DFT results

monoclinic LuB<sub>3</sub>O<sub>6</sub> in C2, monoclinic was studied in r2SCAN, where its volume equals 11.9 Å³/atom.

tetragonal TiAu<sub>4</sub> in I4/m, tetragonal was studied in PBE, where its volume equals 17.4 Å³/atom.

Within r2SCAN, ScPdIn2 in Cmcm is found to have a volume of 20.5 Å³/atom.

Within r²SCAN+rVV10, K35F39 in P2/m (no spin) is found to have a volume of 19.4 Å³/atom.

tetragonal Pd<sub>8</sub>In in I4/mmm, tetragonal was studied in PBE, where its volume equals 15.8 Å³/atom.

Eu2HIF2 in P3m1, trigonal was studied in r2SCAN, where its volume equals 19.4 Å³/atom.

hexagonal Ce<sub>2</sub>Si<sub>3</sub>B in P6/mmm, hexagonal was studied in PBE, where its volume equals 17.9 Å³/atom.

Within r2SCAN, trigonal Lu<sub>6</sub>O<sub>7</sub>S<sub>2</sub> in P-3m1, trigonal is found to have a volume of 14.4 Å³/atom.

Within r2SCAN, CuZn2GaTe4 in Pmn21 is found to have a volume of 27.9 Å³/atom.

Within r²SCAN+rVV10, RbAuS in Cmcm is found to have a volume of 28.8 Å³/atom. Measurements on it find a volume of 29.63 Å³/atom (diffraction).

Within PBE, monoclinic Ni<sub>2</sub>PdCl<sub>6</sub> in P2/c, monoclinic is found to have a volume of 24.6 Å³/atom.

Within r²SCAN+rVV10, CsNbMo2S6 in Pmm2 is found to have a volume of 24.2 Å³/atom.

orthorhombic TaI<sub>4</sub>Br in Pmmn, orthorhombic was studied in r²SCAN+D4, where its volume equals 46.0 Å³/atom.

Within r2SCAN, cubic barium hydride (BaH<sub>2</sub>) in Fm-3m, cubic is found to have a volume of 21.2 Å³/atom. In experiments on BaH2 (Pnma), the volume is 18.54 Å³/atom (diffraction).

Li2PbCl4 in I4/mmm was studied in r²SCAN+rVV10, where its volume equals 23.5 Å³/atom.

Within r2SCAN, tetragonal TiVSn in I4mm, tetragonal is found to have a volume of 17.3 Å³/atom.

kalininite (zinc thiochromite) was studied in r2SCAN, where its volume equals 17.9 Å³/atom. When it is measured, the volume is 17.78 Å³/atom (diffraction).

rhombohedral Ba<sub>4</sub>ZrTi<sub>3</sub>O<sub>12</sub> in R3m, rhombohedral was studied in r²SCANh, where its volume equals 13.4 Å³/atom.

Within r²SCAN+rVV10, monoclinic K<sub>3</sub>GdF<sub>6</sub> in P2<sub>1</sub>/m, monoclinic is found to have a volume of 15.8 Å³/atom.

orthorhombic Ba<sub>2</sub>AcCuSe<sub>4</sub> in Cmc2<sub>1</sub>, orthorhombic was studied in r²SCAN+rVV10, where its volume equals 31.0 Å³/atom.

triclinic hydronium bisulfate ((H<sub>3</sub>O)HSO<sub>4</sub>) in P1, triclinic was studied in r²SCANh, where its volume equals 12.2 Å³/atom. In the lab, (H3O)HSO4 (P21/c) shows a volume of 9.63 Å³/atom (160 K, diffraction).

rhombohedral sodium magnesium fluoride (NaMgF<sub>3</sub>) in R-3c, rhombohedral was studied in r²SCAN0, where its volume equals 11.1 Å³/atom. When NaMgF3 (Pnma) is measured, the volume is 11.23 Å³/atom (225 K, diffraction).

Within r²SCAN+U, RbAgNi2F6 in P4/mmm is found to have a volume of 12.9 Å³/atom.

Within r2SCAN, orthorhombic Ti<sub>4</sub>MnAl<sub>8</sub> in Cmmm, orthorhombic is found to have a volume of 15.9 Å³/atom.